First-principles data

- Ta$_2$WSi$_4$As$_2$ in I4/mmm, No. 139, spin-paired calculation: r2SCAN+rVV10 average volume per atom 14.8 A^3/atom
- Bi$_2$ZnO$_4$ in P4$_2$/mbc, No. 135: r²SCAN crystal density 8.03 g cm⁻³, signed distance to the hull of all other phases (positive above) 49 meV atom⁻¹, cohesive energy of the solid 3.82 eV atom⁻¹
- Sn(SO4)2 in P21/c: HSE06 calculated minimum direct band gap 4.42 eV, crystal density 3.51 g cm⁻³, signed distance to the hull of all other phases (positive above) -77 meV atom⁻¹
- ScSnO$_2$ in R$\bar{3}$m, No. 166: r²SCAN shear modulus μ 58 GPa, tensile modulus 151 GPa
- CaPt2Al2 in I4/mmm, (102) surface: r²SCAN surface energy σ 1.29 J/m2
- AgAl$_5$Te$_8$ in P$\bar{4}$2m, No. 111: HSE06 calculated band gap 1.64 eV
- ScTi5N4 in C2/m, (10-1) surface: r²SCAN surface energy σ 2.34 J/m2
- Sr$_5$Cu$_{12}$HgSi$_6$Se$_{24}$ in C2, No. 5: r2SCANh average volume per atom 23.7 A^3/atom
- YHfN in R-3m: r²SCAN average volume per atom 17.9 A^3/atom
- Mn3Co4Si in I4/mmm, (116) surface: r²SCAN surface energy σ 2.47 J/m2
- Ni$_4$VW$_3$O$_{16}$ in P2, No. 3, neutral vacancy on the oxygen sublattice (v$_{\mathrm{O}}$), O-rich regime: r²SCAN defect formation energy 0.85 eV
- Al3O4(OH) in Cc: r²SCAN average volume per atom 8.0 A^3/atom
- Ti$_3$NbC$_2$N$_2$ in R$\bar{3}$m, No. 166: PBEsol net magnetic moment μ 0.00 Bohr magnetons per atom
- YBiO$_4$ in I4$_1$/a, No. 88: HSE06+D3 ΔH$_f$ -2.12 eV atom⁻¹
- NaLiTlMgSbSe$_4$ in R3m, No. 160: HSE06 calculated band gap 1.01 eV
- Au2AsP2 in C2/m, (041) surface: r²SCAN surface energy σ 0.81 J/m2
- β-SnS in Cmcm, (010) surface: r2SCAN+rVV10 ionization potential 4.33 eV [experiment: SnS (Pnma): ionisation energy 4.71 eV (single crystal, 300 K, XPS)]
- Ba4CuZn3Si19 in R3c: r²SCAN crystal density 3.97 g cm⁻³, signed distance to the hull of all other phases (positive above) 62 meV atom⁻¹, cohesive energy of the solid 4.10 eV atom⁻¹, density of states at the Fermi level 0.16 per eV per atom
- CsCuThTe3 in Cmcm: r²SCAN average volume per atom 37.2 A^3/atom
- Sb2O3 in Pccn: HSE06 calculated band gap 3.19 eV [experiment: band gap 3.32 eV (powder, UV-Vis diffuse reflectance)]
- Fe$_4$Co$_3$Pt in Im$\bar{3}$m, No. 229: r²SCAN largest atomic magnetic moment 3.16 μB, saturation magnetic polarisation J$_s$ 2.20 T, magnitude of the spin polarisation P at the Fermi energy 65 %, energy change from FM to the most stable non-FM ordering 170.3 meV per magnetic atom
- CoZnGa in P4/nmm, No. 129: r²SCAN average volume per atom 12.7 A^3/atom
- BeSb$_2$ in C2/c, No. 15: r2SCAN+rVV10 crystal density 5.38 g cm⁻³, signed distance to the hull of all other phases (positive above) 9 meV atom⁻¹, cohesive energy of the solid 3.14 eV atom⁻¹
- SrCaTeSe in Pmmn, No. 59: r2SCAN+rVV10 bulk modulus K 44 GPa
- Zr$_2$TeI$_2$ in P6$_3$/mmc, No. 194: HSE06 calculated band gap 0.00 eV
- OsAl$_6$ in Cmcm, No. 63: r²SCAN crystal density 5.36 g cm⁻³, signed distance to the hull of all other phases (positive above) 7 meV atom⁻¹, cohesive energy of the solid 4.53 eV atom⁻¹, density of states at the Fermi level 0.25 per eV per atom
- Pd3Ga7 in Im-3m: r²SCAN net magnetic moment μ 0.00 Bohr magnetons per atom
- GdBi$_{15}$Te$_{15}$Se$_{16}$S in P1, No. 1: r2SCAN+rVV10 average volume per atom 31.2 A^3/atom
- KYHfS4 in Cmcm: r²SCAN crystal density 3.89 g cm⁻³, signed distance to the hull of all other phases (positive above) 73 meV atom⁻¹, cohesive energy of the solid 5.27 eV atom⁻¹
- Sr$_2$Ca$_3$SF$_8$ in P$\bar{3}$m1, No. 164: r²SCAN crystal density 3.58 g cm⁻³, signed distance to the hull of all other phases (positive above) 30 meV atom⁻¹, cohesive energy of the solid 5.36 eV atom⁻¹
- LaSbTe in P4/nmm, No. 129: LDA net magnetic moment μ 0.00 Bohr magnetons per atom
- Rb$_2$Fe$_2$SnSi$_5$O$_{16}$ in P1, No. 1: r2SCAN+U largest atomic magnetic moment 3.83 μB, saturation magnetic polarisation J$_s$ 0.00 T, energy change from FM to the most stable non-FM ordering -5 meV per magnetic atom